We ran PET-OMat-S (machine-learned potential) on rhombohedral PdCo<sub>3</sub>Si<sub>4</sub> in R3 (remark: without LO-TO splitting) and found that its maximum zone-center phonon frequency (no LO-TO splitting) is 394 cm^-1.

When TaSiC2 in R3m is calculated with PET-OMAD-S (machine-learned potential) (remark: without LO-TO splitting), the maximum zone-center phonon frequency (no LO-TO splitting) is 753 cm^-1.

When tetragonal CoKO<sub>2</sub> in I-4 is calculated with PET-OMat-S (machine-learned potential) (remark: without LO-TO splitting), the maximum zone-center phonon frequency (no LO-TO splitting) is 618 cm^-1.

When orthorhombic CuAgMg in Imma is calculated with PET-MAD-S 1.6 (machine-learned potential) (remark: without LO-TO splitting), the maximum zone-center phonon frequency (no LO-TO splitting) is 280 cm^-1.

We ran PBEsol on orthorhombic tin monosulfide (SnS) in Pnma (remark: without LO-TO splitting) and found that its maximum zone-center phonon frequency (no LO-TO splitting) is 275 cm^-1.

When CuAu-ordered GaInP<sub>2</sub> is calculated with PBEsol (remark: without LO-TO splitting), the maximum zone-center phonon frequency (no LO-TO splitting) is 337 cm^-1. Experimentally, GaInP2 (alloy, F-43m) has a highest zone-centre phonon of 372 cm⁻¹ (infrared transmission).

We ran MACE-MPA-0+D3(BJ) (machine-learned potential) on rhombohedral InSbSe<sub>2</sub>Te in R3m (+2% biaxial strain parallel to (0001), zero out-of-plane strain) (remark: without LO-TO splitting) and found that its maximum zone-center phonon frequency (no LO-TO splitting) is 191 cm^-1.

When Zr3Si3N8 in Pm is calculated with PET-OMat-S (machine-learned potential) (remark: without LO-TO splitting), the maximum zone-center phonon frequency (no LO-TO splitting) is 973 cm^-1.

We ran GFN1-xTB (tight binding) on hcp iridium (biaxial ε<sub>∥</sub> = -3%, (0001) plane) (remark: without LO-TO splitting) and found that its maximum zone-center phonon frequency (no LO-TO splitting) is 96 cm^-1.

When KYS2 in R-3m is calculated with PBEsol (remark: without LO-TO splitting), the maximum zone-center phonon frequency (no LO-TO splitting) is 269 cm^-1.

We ran PET-OMat-S (machine-learned potential) on trigonal Al<sub>2</sub>Ga in P-3m1 (biaxial ε<sub>∥</sub> = +1.2%, (0001) plane) (remark: without LO-TO splitting) and found that its maximum zone-center phonon frequency (no LO-TO splitting) is 274 cm^-1.

When NaGaF4 in R-3m is calculated with PET-MAD-S 1.6 (machine-learned potential) (remark: without LO-TO splitting), the maximum zone-center phonon frequency (no LO-TO splitting) is 577 cm^-1.